DFT results

Calculations on a sheet of GeBi2Te4 with DFT-HSE06 yield a calculated electronic band gap of 0.70 eV. With DFT-r2SCAN, we obtain for K2RbSbCl6 (Fm-3m) a calculated electronic band gap of 3.65 eV. Calculations on B2 ScRu with WC yield a calculated electronic band gap of 0.00 eV. With HSE06@PBE, we obtain for ordered Hf0.25Zr0.75O2 (Pmm2) (uniaxially strained by +2.4% along [001]) a calculated electronic band gap of 6.26 eV. With DFT-HSE06, we obtain for an isolated sheet of WSSe a calculated electronic band gap of 2.37 eV. With WC, we obtain for ordered In0.75Al0.25P (P-43m) ((001) in-plane biaxial strain of +2.4%) a calculated electronic band gap of 0.93 eV. Measurements on In0.75Al0.25P (alloy, P63mc) find a band gap of 2.05 eV (nanostructure, 300 K, cathodoluminescence). Calculations on ScBa2NbO6 (P4/mmm) (+1.6% (001) biaxial strain, out-of-plane dimension fixed) with DFT-PBE yield a calculated electronic band gap of 0.43 eV. With DFT-PBEsol, we obtain for ordered SnS1.25Se0.25Te0.5 (Cm) (+4.5% (010) biaxial strain, out-of-plane dimension fixed) a calculated electronic band gap of 0.00 eV.